Computed values

Task: estimate the r2SCAN+rVV10 result for an isolated sheet of TiPbO3 (remark: doubtful).
Answer: orientationally averaged effective hole mass (harmonic average) 2.054 mₑ and mean in-plane stiffness (2D Young's modulus) 100.8 N/m

Task: estimate the MACE-MPA-0 (machine-learned potential) result for InCu2ScO4 (P-3m1) (+1% biaxial strain in the (0001) plane).
Answer: strain energy E_s 1.660 meV per atom and mean in-plane stress σ_∥ (positive = tensile) 1.897 GPa

Task: estimate the DFT (PBE) result for AlCuTe2 (P3m1) (at 6 GPa).
Answer: calculated bandgap energy 0.00 eV
When AlCuTe2 (I-42d) at ambient pressure is measured, the band gap is 2.06 eV (approximate).

Q: What does HSE06@PBE give for BiNaSeTe (P3m1)?
A: The calculated E_g (direct) is 1.114 eV.

Task: estimate the DFT-LDA result for MoZr2N3 (P-3m1).
Answer: mean density of states in a window of roughly ±0.2 eV centred on E_F 0.512 states/eV per atom

Q: What does DFT (PBEsol) give for TaHfN2 (Amm2) (+3% uniaxial strain along [001], other dimensions held)?
A: The avg. NN distance r_NN is 2.217 Å, the shortest bond length from Hf to its first coordination sphere is 2.227 Å and the maximum first-shell bond length around hafnium is 2.298 Å.

Task: estimate the DFT (PBEsol) result for PdHg2Zn (Pmm2) (-1.5% biaxial strain in the (001) plane).
Answer: maximum first-shell bond length around mercury 3.141 Å and ε_⊥ (normal to the (001) plane) 2.189 %

Q: What does DFT (PBE) give for CoPtOSe (R3m) (+2.25% uniaxial strain along [1-100], other dimensions held)?
A: The avg. NN distance r_NN is 2.082 Å, the shortest bond length from Pt to its first coordination sphere is 1.999 Å and the maximum first-shell bond length around platinum is 1.999 Å.

Task: estimate the DFT-LDA result for PtAgCuAl (Pmmm).
Answer: formation enthalpy -0.39 eV/atom

Q: What does HSE06@PBE give for HfAl2CaO6 (I-42m)?
A: The calculated bandgap energy is 4.99 eV.

Task: estimate the DFT (PBE) result for Ba2AgSi3 (Fddd) (+2.4% uniaxial strain along [001]).
Answer: unit-cell edge length a 8.610 Å, lattice parameter b 14.93 Å, lattice constant c 20.32 Å, D_calc 4.747 g/cm^3, avg. NN distance r_NN 2.782 Å and shortest bond length from Ba to its first coordination sphere 3.413 Å
In the lab, Ba2AgSi3 (Fddd) shows a = 8.613, b = 14.927, c = 19.639 Å (on the paper's own axes).

Q: What does r2SCAN+D3(BJ) give for InCuAsCl (R3m) (on the lattice of CuGaAsCl)?
A: The average electron speed at the Fermi level is 4.224 10⁵ m/s.